DFT results

| Compound | Space group | Case | experimental value | Functional | Remark | Result |
|---|---|---|---|---|---|---|
| HfZrTi2Mo2N6 | Pm | (001) in-plane biaxial strain of +2%, no out-of-plane cell relaxation | - | DFT-r2SCAN | - | avg. NN distance rNN 2.130 Å; smallest first-neighbour distance of zirconium 2.187 Å; longest Zr bond length in the first coordination shell 2.284 Å |
| HfSeTe | - | two-dimensional crystal | - | DFT-PBE | without LO-TO splitting | highest phonon wavenumber at q = 0 (without LO–TO splitting) 204 cm⁻¹ |
| rutile germanium dioxide | - | - | formation enthalpy = -138.7 kcal/mol, or -2.005 eV/atom (tetragonal, 298 K) | DFT-PBE | - | heat of formation -1.61 eV/atom |
| Ga2Al3As5 | R3m | - | - | DFT-PBE | - | heat of formation -0.45 eV/atom |
| SrCaW2S6 | P4/mmm | - | - | DFT (LDA) | doubtful: it includes the strain energy of another functional's geometry | heat of formation -1.01 eV/atom |
| ZrCo2Sn | Fm-3m | constrained to the TiCo2Sn lattice | - | MACE-MPA-0 (machine-learned potential) | - | vL (polycrystal) 6.212 km/s; aggregate shear-wave velocity VS 3.015 km/s; θD from the mean sound velocity 419.7 K |
| CSi7 | Cm | +1.5% biaxial strain parallel to (001) | - | DFT-PBEsol | - | longest C bond length in the first coordination shell 2.104 Å; out-of-plane strain normal to (001) -1.101 % |
| SiGe7 | Pmm2 | - | - | DFT-PBE | - | a 4.060 Å; lattice parameter b 8.122 Å; lattice constant c 5.705 Å; density 4.736 g/cm3; avg. NN distance rNN 2.466 Å; smallest first-neighbour distance of germanium 2.440 Å |
| Hg4S3Se | C2/m | - | - | DFT (LDA) | - | density of states within about 0.2 eV of the Fermi energy 0.444 states/eV per atom |
| La3Cr5TiO14 | P321 | - | - | DFT-r2SCAN | - | calculated k-mesh bandgap (can be wider than the actual bandgap, values under 0.1 eV given as 0) 0.77 eV |
| NbWS4 | P-6m2 | - | - | DFT-r2SCAN | doubtful: it includes the strain energy of another functional's geometry | heat of formation -1.00 eV/atom |
| ZrSnSe4 | - | sheet | - | MACE-MPA-0 (machine-learned potential) | - | heat of formation -0.81 eV/atom |
| Bi2FeAlO6 | C2/m | - | - | PBE+U | doubtful: the result may owe much to the strain of another method's geometry | density of states within about 0.2 eV of the Fermi energy 0.027 states/eV per atom; DOS spin polarization near EF 37.67 %; max. atomic spin moment ms 4.222 Bohr magnetons |
| PbSn | R-3m | -1.5% biaxial strain in the (10-10) plane | - | DFT (LDA) | - | lowest zone-center optical phonon frequency (negative if imaginary) 33.05 cm⁻¹ |
| NbV2MoSe6 | R3 | - | - | RPBE | doubtful | total magnetic moment per atom 0.20 μ_B/atom |
| tin monoxide (SnO) | Cmce | - | SnO (P4/nmm): volume = 17.48 Å³/atom (diffraction) | rev-vdW-DF2 | - | V/N 18.0 Å³/atom |
| GeSiO4 | P-3m1 | - | - | DFT-PBE | - | V/N 19.2 Å³/atom |
| M'-yttrium tantalate | P2/c | - | - | GLLB-SC | - | average electron effective mass 2.24 mₑ |
| W2TiVO8 | Pmmm | - | - | DFT-PBE | doubtful | a 2.826 Å; lattice parameter b 6.696 Å; lattice constant c 6.896 Å; density 7.566 g/cm3; avg. NN distance rNN 1.976 Å; longest V bond length in the first coordination shell 1.983 Å |
| Y2ScAlO6 | P-6m2 | at 6 GPa | - | DFT-PBEsol | - | static εr 17.3 |
| barium indium niobate (Ba2InNbO6) | P4/mmm | - | - | DFT-PBE | - | V/N 14.8 Å³/atom |
| PbCd2SeTe2 | Imm2 | at 2 GPa | - | SevenNet-0 (machine-learned potential) | - | V/N 35.5 Å³/atom |
| SnGe4SiN8 | C2/m | +1.2% biaxial strain parallel to (010) | - | DFT-PBE | - | a 10.36 Å; lattice parameter b 5.870 Å; lattice constant c 6.024 Å; density 6.077 g/cm3; avg. NN distance rNN 1.960 Å; smallest first-neighbour distance of tin 2.118 Å |
| VTiSi2 | Cmmm | +3% uniaxial strain along [001] | - | MS2 | - | calculated E_gap 0.00 eV |
| In2BiF | P4/nmm | -2.4% biaxial strain parallel to (001) | - | PBE+D3(BJ) | doubtful | lattice constant c 12.41 Å; out-of-plane strain normal to (001) 0.996 % |
| Ge3Si | P-3m1 | +2% biaxial strain parallel to (11-20) | - | DFT (LDA) | - | energy relative to the unstrained structure 9.291 meV/atom; average in-plane stress (σxx + σyy)/2 (tensile > 0) 3.432 GPa |
| SnSi2O6 | C222 | - | - | DFT-PBE | - | average electron effective mass 0.63 mₑ |
| strontium hafnium selenide (SrHfSe3) | P4mm | - | - | DFT-PBEsol | - | density 5.975 g/cm3; avg. NN distance rNN 2.671 Å; a 5.149 Å; lattice constant c 5.274 Å; average distance from the Se site to its 2 nearest neighbors 2.609 Å |
| half-Heusler ZrCoSb | - | - | - | DFT (LDA) | - | calculated direct band gap 1.802 eV |
| HfSSe | P3m1 | -1.5% [0001] uniaxial strain | - | PBE+D3(BJ) | - | energy relative to the unstrained structure 0.862 meV/atom; σ (uniaxial, tension positive) -0.741 GPa |
| Zn3SSeTe | P3m1 | -1.5% biaxial strain parallel to (0001) | - | DFT-PBEsol | - | calculated direct band gap 0.278 eV |
| Ba2ZrNbO6 | P4/mmm | initially P4/mmm | - | DFT-r2SCAN | - | heat of formation -3.34 eV/atom |